{"formula": "Au₄BiCa₄Sb₃", "sg": "P4̄3m, cubic", "case": "at the lattice parameters of Sr₄Au₄BiSb₃", "xc": "r2SCAN", "remark": "without LO-TO splitting", "top zone-centre optical mode [1/cm]": 165}
{"formula": "AuPdZr₄", "sg": "I422, tetragonal", "case": "at the lattice parameters of Zr₄PdCu", "xc": "PET-OMAD-S (machine-learned potential)", "remark": "without LO-TO splitting", "top zone-centre optical mode [1/cm]": 289}
{"formula": "CdCl₆Na₂Sn", "sg": "R3, rhombohedral", "xc": "PET-MAD-S 1.6 (machine-learned potential)", "remark": "without LO-TO splitting", "top zone-centre optical mode [1/cm]": 255}
{"formula": "Lu2CuAl3", "sg": "Cm", "xc": "PBEsol", "remark": "without LO-TO splitting", "top zone-centre optical mode [1/cm]": 369}
{"formula": "AlMgPdPt", "sg": "F4̄3m, cubic", "xc": "HSE06", "remark": "without LO-TO splitting", "top zone-centre optical mode [1/cm]": 313}
{"formula": "ordered In₀.₅Ga₀.₅Se", "sg": "P3m1, trigonal", "case": "P = 1 GPa", "xc": "r²SCAN+D3(BJ)", "remark": "without LO-TO splitting", "top zone-centre optical mode [1/cm]": 275}
{"formula": "Mn2AlPb", "sg": "I4mm", "xc": "HSE06", "remark": "doubtful: differences from other cells or methods may come from unequal k-meshes, smearings or other settings; without LO-TO splitting", "top zone-centre optical mode [1/cm]": 393}
{"formula": "NaAgCdSiTe4", "sg": "I-4", "case": "on the lattice of NaAgZnSiTe4", "xc": "HSE06", "remark": "without LO-TO splitting", "top zone-centre optical mode [1/cm]": 376}
{"formula": "A15 IrMo₃", "case": "uniaxially strained by +2% along [111], zero transverse strain", "xc": "PBEsol", "remark": "without LO-TO splitting", "top zone-centre optical mode [1/cm]": 270}
{"formula": "ordered CuIn₀.₅Ga₀.₅S₂", "sg": "I4̄, tetragonal", "case": "uniaxially strained by +1.5% along [110], zero transverse strain", "xc": "PBEsol", "remark": "without LO-TO splitting", "top zone-centre optical mode [1/cm]": 332}
{"formula": "CuO", "sg": "P42/mmc", "case": "-0.8% uniaxial strain along [100]", "xc": "PET-MAD-S 1.6 (machine-learned potential)", "remark": "without LO-TO splitting", "top zone-centre optical mode [1/cm]": 544, "experiment": "unstrained CuO (monoclinic tenorite, C2/c): highest zone-centre phonon = 633.5 cm⁻¹ (powder, in situ Raman)"}
{"formula": "Cu₂HfP₂", "sg": "P3̄m1, trigonal", "case": "P = 4 GPa", "xc": "HSE06", "remark": "without LO-TO splitting", "top zone-centre optical mode [1/cm]": 366}
{"formula": "ordered ZnS₀.₈Te₀.₂", "sg": "P3m1, trigonal", "case": "uniaxial strain ε = -2% along [11̄00]", "xc": "PBEsol", "remark": "without LO-TO splitting", "top zone-centre optical mode [1/cm]": 338}
{"formula": "CrB-type yttrium monosilicide", "sg": "Cmcm, orthorhombic", "case": "uniaxial strain ε = -3% along [010]", "xc": "PBEsol", "remark": "without LO-TO splitting", "top zone-centre optical mode [1/cm]": 362}
{"formula": "δ-Al₃Pd₂", "case": "(112̄0) plane strained biaxially by -1%", "xc": "HSE06", "remark": "without LO-TO splitting", "top zone-centre optical mode [1/cm]": 348}
{"formula": "GeS₃Se₇Zr₄", "sg": "P3m1, trigonal", "case": "at the lattice parameters of HfZr₄S₃Se₇", "xc": "r²SCAN+D3(BJ)", "remark": "without LO-TO splitting", "top zone-centre optical mode [1/cm]": 323}